Relaxed structures from a DFT study of interstitial As in GeTe (R3m)

They can include metastable forms and reference structures, such as a clean host or a free molecule. Learned potentials proposed many of the starting structures, and made any amorphous part.

A periodic cell (AsGe25Te25, charge +1), relaxed in HSE06:
51
Lattice="0 0 -10.8076 10.4285 6.0209 -3.6025 0 -12.0418 -3.6025" pbc="T T T"
Te 10.402 -3.666 -16.572
Ge 10.402 -1.204 -14.476
Ge 8.31 -4.697 -14.309
Te 2.08 -6.003 -12.99
Te 4.233 -2.381 -12.976
Te 6.287 1.256 -13.04
Te 6.253 -6.032 -12.874
Te 8.39 -2.25 -12.872
Te 8.404 4.849 -11.999
Ge 4.106 -7.273 -10.993
Ge 1.981 -3.559 -10.929
Ge 6.207 -3.629 -10.932
Ge 4.11 -0.084 -10.817
Ge 8.327 -0.003 -10.83
Ge 6.165 3.555 -10.839
Te 4.151 -4.833 -9.475
Te 8.425 -4.742 -9.474
Te 2.064 -8.385 -9.39
Te 0 -4.732 -9.381
Te 2.032 -1.208 -9.365
Te 6.274 -1.224 -9.387
Te 4.057 2.338 -9.291
Te 8.334 2.405 -9.272
Ge 6.025 -5.922 -7.457
Ge 0.062 -9.611 -7.374
Ge 6.188 1.164 -7.393
Ge 2.099 -6.042 -7.274
Ge 8.341 -2.534 -7.326
Ge 4.167 -2.443 -7.27
Ge 2.099 1.206 -7.277
Ge 10.396 1.162 -7.331
Ge 8.342 4.812 -7.35
Ge 0.089 -2.503 -7.106
Te 8.324 -0.014 -5.871
Te 6.187 3.569 -5.924
Te 0.059 -7.191 -5.771
Te 4.235 -7.233 -5.837
Te 6.336 -3.661 -5.778
Te 4.203 -0.047 -5.789
Te 2.251 -3.655 -5.668
Te 0.06 0.03 -5.652
Ge 8.319 2.144 -3.85
Ge 2.141 -1.169 -3.774
Ge 4.193 2.414 -3.802
Ge 6.248 -1.192 -3.671
As 8.299 4.782 -3.671
Ge 1.987 -8.448 -3.614
Ge 4.164 -4.836 -3.627
Te 0.111 -2.38 -2.271
Te 2.178 1.253 -2.251
Ge 0.109 0.054 -0.385

A periodic cell (AsGe25Te25, charge +3), relaxed in DD-RSH-CAM with forces of up to 0.10 eV/Å left:
51
Lattice="0 0 -10.8076 10.4285 6.0209 -3.6025 0 -12.0418 -3.6025" pbc="T T T"
Te 10.414 -3.618 -16.571
Te 8.281 -7.186 -16.041
Ge 10.409 -1.255 -14.498
Ge 8.283 -4.749 -14.381
Ge 8.345 1.839 -14.441
Te 2.077 -5.978 -12.965
Te 4.215 -2.377 -12.952
Te 4.114 -9.649 -12.868
Te 6.242 -5.998 -12.901
Te 8.372 -2.33 -12.887
Te 6.232 1.225 -12.948
Ge 2.191 -10.762 -10.991
Ge 2.067 -3.572 -10.952
Ge 3.994 -7.155 -10.944
Ge 6.237 -3.646 -10.914
Ge 4.134 -0.033 -10.821
Ge 8.329 -0.025 -10.842
Ge 6.302 3.637 -10.846
Ge 10.405 3.584 -10.805
Te 6.057 -8.502 -9.496
Te 8.388 -4.76 -9.403
Te 2.076 -1.171 -9.366
Te 6.277 -1.216 -9.364
Te 0.04 -11.997 -9.28
Te 2.06 -8.383 -9.341
Te 0.07 -4.777 -9.33
Te 4.189 -4.798 -9.342
Te 8.343 2.41 -9.294
Ge 8.56 4.934 -7.544
Ge 8.332 -2.537 -7.37
Ge 6.158 1.108 -7.353
Ge 0.009 -9.614 -7.282
Ge 4.145 -2.439 -7.272
Ge 10.41 1.218 -7.33
Ge 2.102 -6.037 -7.237
Ge 6.069 -5.922 -7.23
Te 4.161 0.006 -5.756
Te 8.328 0.032 -5.788
Te 2.118 -10.811 -5.719
Te 0.038 -7.183 -5.734
Te 4.177 -7.239 -5.738
Te 2.146 -3.6 -5.686
Te 6.304 -3.569 -5.715
As 8.154 4.283 -4.218
Ge 2.186 -1.171 -3.767
Ge 4.276 2.469 -3.823
Ge 4.142 -4.811 -3.672
Ge 2.033 -8.438 -3.626
Ge 6.257 -1.246 -3.642
Te 0.148 -2.353 -2.279
Ge 0.24 0.134 -0.305

A periodic cell (AsGe25Te25, charge +2, net moment 1 μB), relaxed in DD-RSH-CAM:
51
Lattice="0 0 -10.8076 10.4285 6.0209 -3.6025 0 -12.0418 -3.6025" pbc="T T T"
Te 10.413 -3.669 -16.573
Ge 10.409 -1.216 -14.502
Ge 8.33 -4.701 -14.353
Te 2.079 -6.005 -12.978
Te 4.227 -2.391 -12.959
Te 6.267 1.252 -12.99
Te 6.265 -6.025 -12.881
Te 8.385 -2.265 -12.863
Te 8.326 4.806 -12.057
Ge 4.107 -7.26 -10.987
Ge 1.977 -3.567 -10.956
Ge 6.229 -3.646 -10.943
Ge 4.127 -0.071 -10.843
Ge 8.325 -0.006 -10.845
Ge 6.139 3.537 -10.802
Te 6.196 -8.461 -9.524
Te 8.43 -4.75 -9.461
Te 2.075 -8.389 -9.376
Te 4.156 -4.825 -9.446
Te 0.006 -4.747 -9.362
Te 2.031 -1.19 -9.369
Te 6.274 -1.217 -9.371
Te 4.052 2.339 -9.273
Te 8.343 2.415 -9.278
Ge 0.054 -9.608 -7.378
Ge 5.997 -5.919 -7.422
Ge 8.334 -2.54 -7.353
Ge 6.199 1.16 -7.385
Ge 8.353 4.819 -7.373
Ge 2.084 -6.038 -7.273
Ge 4.171 -2.437 -7.294
Ge 2.092 1.204 -7.293
Ge 10.399 1.185 -7.346
Ge 0.089 -2.492 -7.159
Te 0.043 -7.187 -5.751
Te 4.22 -7.244 -5.789
Te 6.323 -3.645 -5.76
Te 4.202 -0.03 -5.78
Te 8.336 -0.013 -5.846
Te 2.232 -3.643 -5.66
Te 0.053 0.028 -5.656
Ge 2.148 -1.183 -3.78
Ge 8.308 2.112 -3.808
Ge 4.215 2.425 -3.791
Ge 6.245 -1.208 -3.675
As 8.321 4.782 -3.745
Ge 2.003 -8.446 -3.64
Ge 4.158 -4.837 -3.646
Te 0.109 -2.366 -2.26
Te 2.176 1.254 -2.226
Ge 0.172 0.083 -0.368

A periodic cell (AsGe25Te25, charge +1), relaxed in DD-RSH-CAM:
51
Lattice="0 0 -10.8076 10.4285 6.0209 -3.6025 0 -12.0418 -3.6025" pbc="T T T"
Te 10.351 -3.688 -16.6
As 7.253 -6.472 -15.678
Ge 8.658 -4.635 -14.529
Ge 10.389 -1.261 -14.496
Ge 6.174 -8.369 -14.263
Te 9.13 4.422 -13.292
Te 10.418 1.095 -13.019
Te 2.066 -6.035 -12.942
Te 4.165 -2.382 -12.93
Te 8.271 -2.305 -12.923
Te 6.243 1.315 -12.937
Te 4.08 -9.652 -12.821
Te 6.147 -6.037 -12.672
Ge 2.083 -10.784 -10.912
Ge 4.191 -7.177 -10.898
Ge 8.313 -7.22 -10.882
Ge 2.067 -3.627 -10.91
Ge 10.417 -3.615 -10.94
Ge 4.201 0.024 -10.889
Ge 8.299 0.006 -10.904
Ge 6.196 -3.621 -10.811
Te 2.144 -1.115 -9.454
Te 6.247 -1.16 -9.363
Te 2.03 -8.438 -9.289
Te 6.258 -8.414 -9.314
Te 4.089 -4.77 -9.337
Te 8.323 -4.826 -9.339
Te 10.367 -1.206 -9.348
Te 8.335 2.446 -9.338
Ge 4.162 -9.56 -7.412
Ge 1.967 -6.068 -7.284
Ge 8.255 -2.464 -7.338
Ge 4.096 -2.337 -7.335
Ge 6.234 1.267 -7.291
Ge 0.053 -2.519 -7.23
Ge 6.137 -5.881 -7.068
Te 2.12 -10.777 -5.868
Te 3.995 -7.245 -5.752
Te 6.137 -3.387 -5.761
Te 8.361 -0.062 -5.832
Te 0.003 -0.034 -5.776
Te 4.133 0.084 -5.793
Te 2.184 -3.637 -5.678
Ge 8.241 2.135 -3.844
Ge 2.124 -8.416 -3.717
Ge 0.008 -4.871 -3.713
Ge 2.114 -1.239 -3.735
Ge 4.13 -4.844 -3.596
Ge 6.188 -1.146 -3.637
Te 0.043 -2.391 -2.228
Ge 0.239 0.119 -0.416

A periodic cell (AsGe25Te25, net moment 1 μB), relaxed in DD-RSH-CAM:
51
Lattice="0 0 -10.8076 10.4285 6.0209 -3.6025 0 -12.0418 -3.6025" pbc="T T T"
Te 10.419 -3.651 -16.54
Ge 10.386 -1.248 -14.542
Ge 8.236 -4.654 -14.377
Te 2.099 -6.022 -12.982
Te 6.318 1.274 -12.968
Te 4.236 -2.369 -12.943
Te 6.247 -6.018 -12.843
Te 8.422 -2.219 -12.841
Te 8.408 4.848 -11.91
Ge 4.11 -7.294 -11.012
Ge 6.164 -3.619 -10.973
Ge 1.991 -3.574 -10.932
Ge 4.1 -0.083 -10.875
Ge 8.288 0.008 -10.888
Ge 6.143 3.541 -10.837
Te 4.119 -4.778 -9.463
Te 8.439 -4.749 -9.47
Te 0.015 -4.74 -9.35
Te 6.271 -1.2 -9.377
Te 2.103 -8.386 -9.338
Te 2.048 -1.198 -9.335
Te 4.08 2.355 -9.23
Te 8.344 2.397 -9.24
Ge 6.059 -5.935 -7.476
Ge 0.061 -9.648 -7.416
Ge 10.384 1.119 -7.372
Ge 6.174 1.177 -7.412
Ge 8.355 4.821 -7.376
Ge 2.096 -6.053 -7.274
Ge 8.337 -2.521 -7.331
Ge 4.119 -2.437 -7.339
Ge 2.089 1.203 -7.287
Ge 0.089 -2.591 -7.174
Te 8.356 -0.074 -5.861
Te 6.213 3.584 -5.902
Te 4.266 -7.215 -5.765
Te 0.071 -7.194 -5.739
Te 6.337 -3.642 -5.748
Te 4.222 -0.013 -5.74
Te 2.29 -3.642 -5.638
Te 0.081 0.042 -5.641
Ge 8.323 2.182 -3.869
Ge 2.111 -1.153 -3.815
Ge 4.185 2.408 -3.834
Ge 1.982 -8.461 -3.671
Ge 4.152 -4.876 -3.689
Ge 6.236 -1.188 -3.673
As 8.278 4.772 -3.594
Te 0.11 -2.361 -2.266
Te 2.199 1.264 -2.228
Ge 0.047 0.022 -0.451

A periodic cell (AsGe25Te25, charge -1), relaxed in DD-RSH-CAM:
51
Lattice="0 0 -10.8076 10.4285 6.0209 -3.6025 0 -12.0418 -3.6025" pbc="T T T"
Te 10.419 -3.65 -16.558
Ge 10.372 -1.237 -14.553
Ge 8.205 -4.662 -14.387
Te 2.11 -6.041 -13.001
Te 4.225 -2.352 -12.926
Te 6.344 1.295 -12.948
Te 6.228 -6.017 -12.828
Te 8.421 -2.191 -12.833
Te 8.38 4.836 -11.832
Ge 4.109 -7.309 -11.012
Ge 6.135 -3.604 -10.976
Ge 2.021 -3.576 -10.934
Ge 4.097 -0.069 -10.912
Ge 8.269 0.017 -10.941
Ge 6.114 3.523 -10.811
Te 8.428 -4.754 -9.482
Te 4.091 -4.744 -9.451
Te 0.026 -4.742 -9.356
Te 2.05 -1.196 -9.357
Te 6.26 -1.179 -9.398
Te 2.116 -8.401 -9.318
Te 4.081 2.356 -9.177
Te 8.336 2.379 -9.223
Ge 6.129 -5.942 -7.515
Ge 0.059 -9.658 -7.426
Ge 4.12 -2.458 -7.354
Ge 10.382 1.085 -7.376
Ge 6.161 1.182 -7.408
Ge 8.353 4.819 -7.383
Ge 2.107 -6.064 -7.255
Ge 8.348 -2.497 -7.334
Ge 2.087 1.202 -7.281
Ge 0.064 -2.608 -7.181
Te 8.37 -0.12 -5.852
Te 6.218 3.588 -5.887
Te 6.338 -3.634 -5.756
Te 0.079 -7.212 -5.721
Te 4.296 -7.204 -5.742
Te 4.215 0.005 -5.717
Te 2.313 -3.657 -5.633
Te 0.087 0.046 -5.63
Ge 8.357 2.245 -3.909
Ge 4.177 2.402 -3.85
Ge 2.1 -1.15 -3.824
Ge 1.992 -8.472 -3.705
Ge 4.15 -4.897 -3.741
Ge 6.235 -1.171 -3.655
As 8.302 4.786 -3.52
Te 0.101 -2.37 -2.274
Te 2.193 1.26 -2.241
Ge 0.04 0.02 -0.464

A periodic cell (AsGe25Te25, charge -2, net moment 1 μB), relaxed in DD-RSH-CAM:
51
Lattice="0 0 -10.8076 10.4285 6.0209 -3.6025 0 -12.0418 -3.6025" pbc="T T T"
Te 10.408 -3.642 -16.532
Ge 10.378 -1.249 -14.623
Ge 8.189 -4.621 -14.428
Te 2.1 -6.038 -12.949
Te 4.216 -2.365 -12.891
Te 6.339 1.282 -12.919
Te 6.219 -6.009 -12.799
Te 8.403 -2.205 -12.805
Te 8.411 4.851 -11.809
Ge 4.115 -7.295 -11.035
Ge 2.053 -3.579 -10.983
Ge 6.134 -3.577 -10.997
Ge 8.281 0.032 -11.005
Ge 4.118 -0.094 -10.933
Ge 6.129 3.532 -10.817
Te 8.423 -4.753 -9.461
Te 4.074 -4.751 -9.415
Te 2.111 -8.398 -9.299
Te 0.029 -4.763 -9.305
Te 2.052 -1.213 -9.327
Te 6.257 -1.19 -9.345
Te 4.093 2.361 -9.171
Te 8.34 2.365 -9.195
Ge 6.132 -5.918 -7.501
Ge 0.061 -9.648 -7.44
Ge 8.362 -2.466 -7.383
Ge 4.111 -2.441 -7.422
Ge 10.403 1.074 -7.396
Ge 6.173 1.184 -7.433
Ge 8.343 4.812 -7.397
Ge 2.102 -6.053 -7.313
Ge 2.086 1.201 -7.289
Ge 0.094 -2.646 -7.223
Te 6.219 3.588 -5.877
Te 8.358 -0.129 -5.814
Te 0.063 -7.214 -5.686
Te 4.285 -7.203 -5.715
Te 6.324 -3.619 -5.702
Te 4.215 -0.003 -5.699
Te 2.293 -3.667 -5.604
Te 0.099 0.052 -5.609
Ge 8.371 2.237 -3.896
Ge 4.156 2.392 -3.87
Ge 4.17 -4.892 -3.804
Ge 2.107 -1.153 -3.838
Ge 1.981 -8.439 -3.73
Ge 6.242 -1.182 -3.711
As 8.28 4.775 -3.495
Te 0.1 -2.377 -2.254
Te 2.191 1.258 -2.22
Ge 0.012 0.002 -0.479

A periodic cell (AsGe25Te25, charge -3), relaxed in DD-RSH-CAM with forces of up to 0.16 eV/Å left:
51
Lattice="0 0 -10.8076 10.4285 6.0209 -3.6025 0 -12.0418 -3.6025" pbc="T T T"
Te 10.405 -3.631 -16.502
Ge 10.37 -1.266 -14.702
Ge 8.207 -4.555 -14.488
Te 2.061 -6.056 -12.885
Te 4.221 -2.364 -12.871
Te 6.33 1.274 -12.88
Te 6.226 -5.999 -12.775
Te 8.352 -2.232 -12.746
Te 8.444 4.87 -11.758
Ge 4.131 -7.28 -11.057
Ge 6.159 -3.537 -11.051
Ge 2.087 -3.578 -11.015
Ge 4.143 -0.105 -10.98
Ge 8.275 0.038 -11.04
Ge 6.142 3.54 -10.819
Te 4.059 -4.754 -9.378
Te 8.412 -4.755 -9.433
Te 2.107 -8.393 -9.284
Te 0.025 -4.785 -9.272
Te 2.061 -1.22 -9.297
Te 6.22 -1.214 -9.28
Te 4.106 2.367 -9.158
Te 8.352 2.363 -9.17
Ge 6.126 -5.912 -7.495
Ge 4.092 -2.438 -7.5
Ge 6.194 1.19 -7.453
Ge 0.054 -9.642 -7.446
Ge 2.124 -6.024 -7.387
Ge 8.378 -2.435 -7.415
Ge 8.329 4.804 -7.417
Ge 0.16 -2.666 -7.281
Ge 2.086 1.201 -7.301
Te 6.218 3.586 -5.853
Te 8.348 -0.139 -5.777
Te 0.068 -7.209 -5.666
Te 4.273 -7.207 -5.675
Te 6.303 -3.613 -5.67
Te 4.216 -0.008 -5.685
Te 0.111 0.059 -5.58
Te 2.246 -3.699 -5.543
Ge 10.391 5.996 -4.111
Ge 8.374 2.232 -3.893
Ge 4.125 2.375 -3.9
Ge 1.984 -8.411 -3.776
Ge 0.022 -4.945 -3.848
Ge 4.172 -4.901 -3.836
Ge 2.109 -1.162 -3.845
Ge 6.277 -1.176 -3.786
As 8.247 4.756 -3.445
Te 0.095 -2.385 -2.227
Te 2.183 1.253 -2.192

A periodic cell (AsGe25Te25, charge -5), relaxed in DD-RSH-CAM:
51
Lattice="0 0 -10.8076 10.4285 6.0209 -3.6025 0 -12.0418 -3.6025" pbc="T T T"
Te 10.411 -3.633 -16.48
Ge 10.388 -1.286 -14.702
Ge 8.332 -4.534 -14.57
Te 2.056 -6.09 -12.882
Te 4.221 -2.342 -12.863
Te 10.425 1.258 -12.867
Te 6.223 -6.009 -12.757
Te 6.274 1.244 -12.838
Te 8.331 -2.249 -12.741
Te 8.403 4.847 -11.718
Ge 4.165 -7.256 -11.074
Ge 6.184 -3.526 -11.064
Ge 4.166 -0.002 -11.069
Ge 2.098 -3.574 -11.014
Ge 8.274 0.052 -11.029
Ge 6.081 3.503 -10.828
Te 8.359 -4.78 -9.393
Te 4.075 -4.748 -9.373
Te 2.087 -8.419 -9.267
Te 2.059 -1.215 -9.274
Te 6.189 -1.202 -9.278
Te 4.037 2.328 -9.109
Te 8.343 2.362 -9.149
Ge 6.148 -5.98 -7.541
Ge 4.082 -2.412 -7.501
Ge 6.231 1.207 -7.471
Ge 0.021 -9.658 -7.436
Ge 2.139 -6.019 -7.417
Ge 0.241 -2.567 -7.36
Ge 8.387 -2.428 -7.413
Ge 8.346 4.812 -7.44
Ge 2.048 1.179 -7.326
Te 8.361 -0.128 -5.772
Te 6.219 3.587 -5.82
Te 0.087 -7.221 -5.658
Te 6.307 -3.648 -5.662
Te 4.185 -0.011 -5.667
Te 4.221 -7.239 -5.631
Te 2.22 -3.709 -5.537
Te 0.049 0.022 -5.518
Ge 2.084 -8.441 -3.866
Ge 0.045 -4.929 -3.859
Ge 8.327 2.287 -3.94
Ge 4.183 2.408 -3.913
Ge 4.185 -4.908 -3.823
Ge 2.081 -1.182 -3.835
Ge 6.288 -1.167 -3.818
As 8.281 4.777 -3.434
Te 0.047 -2.418 -2.186
Te 2.207 1.267 -2.207
Ge 0.001 -0.002 -0.453

A periodic cell (AsGe25Te25, charge -4, net moment 1 μB), relaxed in DD-RSH-CAM:
51
Lattice="0 0 -10.8076 10.4285 6.0209 -3.6025 0 -12.0418 -3.6025" pbc="T T T"
Te 10.398 -3.637 -16.474
Ge 10.383 -1.271 -14.705
Ge 8.304 -4.527 -14.564
Te 2.057 -6.075 -12.881
Te 4.226 -2.352 -12.871
Te 6.214 -6.012 -12.755
Te 6.29 1.251 -12.844
Te 8.341 -2.244 -12.743
Te 8.42 4.856 -11.731
Ge 4.151 -7.267 -11.07
Ge 6.176 -3.53 -11.062
Ge 4.181 -0.04 -11.059
Ge 2.096 -3.576 -11.01
Ge 8.277 0.048 -11.034
Ge 6.112 3.522 -10.805
Te 4.071 -4.75 -9.377
Te 8.38 -4.772 -9.406
Te 2.091 -8.41 -9.271
Te 0.007 -4.774 -9.268
Te 2.051 -1.224 -9.267
Te 6.201 -1.209 -9.278
Te 4.06 2.34 -9.128
Te 8.336 2.359 -9.15
Ge 6.142 -5.955 -7.529
Ge 4.093 -2.424 -7.503
Ge 6.215 1.201 -7.467
Ge 0.034 -9.652 -7.442
Ge 2.131 -6.016 -7.404
Ge 0.234 -2.595 -7.355
Ge 8.385 -2.428 -7.41
Ge 8.341 4.81 -7.435
Ge 2.066 1.189 -7.314
Te 8.357 -0.131 -5.776
Te 6.202 3.577 -5.812
Te 0.081 -7.212 -5.664
Te 6.303 -3.634 -5.667
Te 4.194 -0.014 -5.671
Te 4.235 -7.229 -5.638
Te 2.23 -3.702 -5.539
Te 0.068 0.034 -5.533
Ge 10.409 6.006 -4.081
Ge 2.059 -8.41 -3.855
Ge 0.036 -4.935 -3.857
Ge 8.345 2.267 -3.927
Ge 4.15 2.389 -3.922
Ge 4.183 -4.904 -3.83
Ge 2.091 -1.174 -3.84
Ge 6.286 -1.175 -3.804
As 8.264 4.766 -3.431
Te 0.063 -2.405 -2.199
Te 2.187 1.256 -2.191

A periodic cell (AsGe25Te25, charge +1, net moment 2 μB), relaxed in DD-RSH-CAM:
51
Lattice="0 0 -10.8076 10.4285 6.0209 -3.6025 0 -12.0418 -3.6025" pbc="T T T"
Te 10.416 -3.669 -16.584
Ge 10.395 -1.206 -14.502
Ge 8.295 -4.697 -14.371
Te 2.089 -6.03 -12.994
Te 4.224 -2.381 -12.958
Te 6.287 1.264 -12.961
Te 6.255 -6.025 -12.866
Te 8.392 -2.239 -12.851
Te 8.33 4.801 -11.959
Ge 4.107 -7.258 -10.986
Ge 2 -3.575 -10.953
Ge 6.202 -3.627 -10.954
Ge 4.108 -0.049 -10.881
Ge 8.306 -0.001 -10.881
Ge 6.118 3.526 -10.778
Te 4.13 -4.781 -9.454
Te 8.422 -4.753 -9.478
Te 2.097 -8.399 -9.358
Te 0.01 -4.745 -9.37
Te 2.03 -1.192 -9.379
Te 6.259 -1.202 -9.391
Te 8.342 2.401 -9.26
Te 4.055 2.339 -9.23
Ge 6.047 -5.943 -7.454
Ge 0.039 -9.615 -7.394
Ge 8.34 -2.512 -7.352
Ge 6.202 1.159 -7.383
Ge 10.396 1.159 -7.352
Ge 8.351 4.819 -7.37
Ge 2.098 -6.052 -7.271
Ge 4.162 -2.447 -7.3
Ge 2.086 1.201 -7.293
Ge 0.083 -2.518 -7.164
Te 8.361 -0.063 -5.852
Te 6.208 3.584 -5.91
Te 0.053 -7.2 -5.754
Te 4.245 -7.238 -5.759
Te 6.331 -3.646 -5.768
Te 4.207 -0.013 -5.759
Te 0.06 0.029 -5.657
Te 2.262 -3.66 -5.648
Ge 2.126 -1.186 -3.794
Ge 8.309 2.175 -3.846
Ge 4.202 2.418 -3.791
Ge 2.014 -8.469 -3.678
Ge 4.154 -4.854 -3.677
Ge 6.239 -1.188 -3.671
As 8.337 4.806 -3.649
Te 0.099 -2.375 -2.273
Te 2.177 1.251 -2.241
Ge 0.147 0.081 -0.388

A periodic cell (AsGe25Te25, charge +1), relaxed in DD-RSH-CAM with forces of up to 0.11 eV/Å left:
51
Lattice="0 0 -10.8076 10.4285 6.0209 -3.6025 0 -12.0418 -3.6025" pbc="T T T"
Te 10.405 -3.663 -16.548
Ge 10.401 -1.212 -14.5
Ge 8.3 -4.684 -14.335
Te 2.083 -6.001 -12.973
Te 4.232 -2.381 -12.963
Te 6.288 1.258 -13.013
Te 6.253 -6.034 -12.859
Te 8.397 -2.256 -12.86
Te 8.396 4.844 -11.993
Ge 4.108 -7.275 -11.009
Ge 6.205 -3.633 -10.95
Ge 1.98 -3.564 -10.944
Ge 6.15 3.546 -10.851
Ge 4.112 -0.094 -10.839
Ge 8.318 0.001 -10.846
Te 4.149 -4.832 -9.46
Te 8.428 -4.738 -9.46
Te 2.067 -8.381 -9.37
Te 0.005 -4.735 -9.362
Te 6.276 -1.223 -9.37
Te 2.035 -1.206 -9.341
Te 4.061 2.34 -9.281
Te 8.332 2.406 -9.258
Ge 6.026 -5.928 -7.457
Ge 0.066 -9.613 -7.393
Ge 6.187 1.166 -7.409
Ge 8.344 4.813 -7.363
Ge 2.096 -6.046 -7.29
Ge 8.337 -2.532 -7.341
Ge 4.159 -2.439 -7.294
Ge 2.093 1.203 -7.289
Ge 10.392 1.163 -7.349
Ge 0.096 -2.519 -7.132
Te 8.324 -0.017 -5.857
Te 6.184 3.566 -5.904
Te 0.06 -7.193 -5.757
Te 4.237 -7.233 -5.81
Te 6.336 -3.655 -5.759
Te 4.208 -0.046 -5.77
Te 2.25 -3.646 -5.656
Te 0.061 0.031 -5.643
Ge 8.314 2.148 -3.85
Ge 2.142 -1.164 -3.793
Ge 4.194 2.415 -3.821
Ge 6.242 -1.192 -3.688
As 8.309 4.787 -3.684
Ge 1.979 -8.441 -3.635
Ge 4.163 -4.847 -3.643
Te 0.116 -2.379 -2.257
Te 2.187 1.258 -2.227
Ge 0.122 0.062 -0.388

A periodic cell (AsGe25Te25, charge +3), relaxed in HSE06:
51
Lattice="0 0 -10.8076 10.4285 6.0209 -3.6025 0 -12.0418 -3.6025" pbc="T T T"
Te 10.404 -3.636 -16.61
Te 8.181 -7.198 -16.103
Ge 10.42 -1.264 -14.48
Ge 8.355 1.745 -14.453
Ge 6.297 -8.404 -14.414
Ge 8.285 -4.748 -14.355
Te 2.091 -5.989 -12.97
Te 4.202 -2.38 -12.974
Te 6.231 1.215 -12.986
Te 4.084 -9.664 -12.851
Te 6.233 -5.994 -12.905
Te 10.427 -5.987 -12.902
Te 8.353 -2.343 -12.907
Ge 2.207 -10.747 -10.966
Ge 3.999 -7.126 -10.906
Ge 2.099 -3.559 -10.941
Ge 6.239 -3.612 -10.882
Ge 10.421 -3.587 -10.848
Ge 4.144 -0.015 -10.795
Ge 8.335 -0.024 -10.819
Ge 10.373 3.612 -10.788
Te 6.087 -8.457 -9.455
Te 2.054 -8.383 -9.36
Te 0.068 -4.814 -9.375
Te 4.173 -4.773 -9.352
Te 8.361 -4.758 -9.401
Te 2.077 -1.164 -9.403
Te 6.266 -1.193 -9.368
Te 8.333 2.412 -9.301
Ge 8.575 4.935 -7.54
Ge 4.302 -9.535 -7.429
Ge 8.333 -2.577 -7.371
Ge 6.156 1.151 -7.308
Ge 2.095 -6.034 -7.213
Ge 6.1 -5.933 -7.21
Ge 4.151 -2.425 -7.242
Te 4.151 -7.223 -5.765
Te 4.151 0.019 -5.766
Te 8.329 0.047 -5.792
Te 2.101 -10.812 -5.745
Te 0.018 -7.192 -5.746
Te 2.114 -3.6 -5.711
Te 6.277 -3.561 -5.745
As 8.286 4.15 -4.212
Ge 2.209 -1.154 -3.759
Ge 0.018 -4.802 -3.712
Ge 4.152 -4.802 -3.658
Ge 2.039 -8.438 -3.602
Ge 6.253 -1.256 -3.636
Te 0.168 -2.365 -2.329
Ge 0.288 0.157 -0.318

A periodic cell (AsGe25Te25, charge +3), relaxed in DD-RSH-CAM:
51
Lattice="0 0 -10.8076 10.4285 6.0209 -3.6025 0 -12.0418 -3.6025" pbc="T T T"
Te 10.387 -3.644 -16.577
Te 8.167 -7.174 -16.132
Ge 6.275 -8.408 -14.431
Ge 8.278 -4.747 -14.386
Ge 8.369 1.732 -14.417
Te 4.188 -2.368 -12.96
Te 2.07 -5.998 -12.948
Te 6.213 -5.986 -12.888
Te 8.347 -2.347 -12.895
Te 6.235 1.232 -12.931
Te 4.099 -9.651 -12.845
Ge 2.19 -10.755 -10.978
Ge 0.002 -7.299 -10.895
Ge 4.019 -7.113 -10.921
Ge 2.112 -3.571 -10.937
Ge 6.231 -3.61 -10.909
Ge 10.42 -3.599 -10.877
Ge 4.127 -0.019 -10.823
Ge 8.323 -0.031 -10.829
Ge 10.393 3.611 -10.818
Te 6.124 -8.433 -9.44
Te 8.349 -4.768 -9.39
Te 2.059 -1.155 -9.375
Te 6.248 -1.192 -9.353
Te 0.006 -11.993 -9.317
Te 2.063 -8.383 -9.328
Te 0.083 -4.83 -9.328
Te 4.161 -4.757 -9.336
Te 8.323 2.413 -9.294
Ge 8.568 4.93 -7.56
Ge 4.296 -9.539 -7.422
Ge 8.319 -2.556 -7.362
Ge 4.146 -2.412 -7.258
Ge 6.202 1.185 -7.35
Ge 2.101 -6.058 -7.234
Ge 6.143 -5.958 -7.142
Te 4.165 0.048 -5.758
Te 8.324 0.02 -5.79
Te 2.1 -10.801 -5.733
Te 0.011 -7.211 -5.735
Te 4.136 -7.219 -5.706
Te 2.096 -3.585 -5.709
Te 6.25 -3.546 -5.708
As 8.376 4.117 -4.269
Ge 2.242 -1.127 -3.823
Ge 0.011 -4.835 -3.74
Ge 4.145 -4.812 -3.667
Ge 2.034 -8.452 -3.621
Ge 6.251 -1.252 -3.645
Te 0.183 -2.361 -2.364
Ge 0.246 0.139 -0.323
